Computed values

[DFT (LDA)] orthorhombic Cd₆STe₅ in #21: cell volume per atom = 31.8 A^3/atom
[hybrid DFT (HSE06)] orthorhombic LaCo₄Ga in #65: magnetic moment per atom = 1.28 μB/atom
[DFT (LDA)] MgCd2S3 in P-3m1, -0.5% biaxial strain in the (0001) plane: energy relative to the unstrained structure = 0.453 meV atom⁻¹, mean in-plane stress (negative in compression) = -0.774 GPa
[hybrid DFT (HSE06)] rutile tin dioxide, +1.6% strain applied along the [110] axis: cell volume per atom = 12.2 A^3/atom; vs experiment: unstrained SnO2 (P42/mnm): volume 11.92 Å³/atom (diffraction)
[MACE-MPA-0 (machine-learned potential)] tetragonal Ti₃HfCN₃ in #99: formation enthalpy = -1.59 eV/atom
[HSEsol] CrIr3 in Pm-3m: magnetic moment per atom = 0.38 μB/atom
[hybrid DFT (HSE06)] trigonal Ta₃C₂ in #164: N(E) within ~0.2 eV of EF = 0.399 states/eV per atom
[DFT-PBEsol] tetragonal Ti₂AuAg₃ in #99: frequency of the lowest Γ-point optical mode (negative values denote imaginary frequencies) = 78.84 cm^-1
[sX-LDA] β-gallium(II) sulfide in #194: cell volume per atom = 21.2 A^3/atom; vs experiment: volume 21.57 Å³/atom (diffraction)
[DFT-PBEsol] rhombohedral SrIrF₆ in #148: N(E) within ~0.2 eV of EF = 0.974 states/eV per atom, spin polarization around the Fermi energy = -98.93 %, polycrystalline shear modulus in the Voigt-Reuss-Hill approximation = 7.51 GPa, Young's modulus (Voigt–Reuss–Hill average) = 13.29 GPa, elastic stiffness coefficient c11 = 12.43 GPa, elastic stiffness coefficient c12 = -7.91 GPa
[DFT-PBEsol] orthorhombic Nb₃CuAu₂Zn₆ in #65: calculated energy band gap = 0.00 eV
[HSE06+BSE] MgCN2 in R-3m, -2% uniaxial strain along [11-20]: lowest direct exciton binding energy = 1.581 eV, n(589 nm) with excitonic effects = 1.928
[mBJ] orthorhombic BeZnSe₂ in #33, at 3 GPa: calculated Eg (direct) = 3.935 eV
[DFT (LDA)] Na2LiOCl in P4/mmm: effective mass of electrons = 0.38 m₀
[DFT-PBEsol] tetragonal Mg₂Sc₂N₂SO in #139: hole conductivity effective mass (directional harmonic mean) = 0.316 m₀, polycrystalline shear modulus in the Voigt-Reuss-Hill approximation = 107.0 GPa, Young's modulus (Voigt–Reuss–Hill average) = 260.1 GPa, highest Γ-point phonon frequency of the simulation cell = 572.9 cm^-1, polycrystalline Poisson's ratio ν (Hill average) = 0.215, polycrystalline longitudinal elastic wave velocity vl = 8.992 km s⁻¹
[AM05] WPt2 in Immm, at 12 GPa: N(E) within ~0.2 eV of EF = 0.521 states/eV per atom, mean Fermi speed = 5.993 10⁵ m/s
[DFT-PBEsol] YIn in Pm-3m, on the lattice of YAg: e-ph coupling constant = 0.154, electron mean free path at 300 K = 12.46 nm
[PBEsol+SOC] Ti2Zn in P63/mmc, on the lattice of Ti2Al: magnetic moment per atom = 0.22 μB/atom
[DFT (r2SCAN)] tetragonal ordered Sr₀.₅Ca₀.₅CuSi in #99: intrinsic resistivity at 300 K = 23.5 μΩ·cm
[hybrid DFT (HSE06)] Mg2CdHgTe4 in P3m1, -2% biaxial strain in the (0001) plane (remark: without LO-TO splitting): highest optical phonon frequency at Γ = 275 cm^-1
[PBEsol+D3(BJ)] hexagonal AgCu₅ in #189, in the unit cell of AgZn₅: N(E) within ~0.2 eV of EF = 0.326 states/eV per atom
[BEEF-vdW] CuPbGeAs3 in P1 (remark: doubtful: it includes the strain energy of another functional's geometry): formation enthalpy = 0.07 eV/atom
[SOGGA] tetragonal CuAgCoBr₄ in #82: calculated energy band gap = 0.44 eV
[hybrid DFT (HSE06)] Y2Sc2SeS3 in Pm: N(E) within ~0.4 eV of EF = 0.262 states/eV per atom, highest Γ-point phonon frequency of the simulation cell = 335.3 cm^-1, mixing energy relative to YScSe₂ and YScS₂ in the R3m structure = 32.74 meV atom⁻¹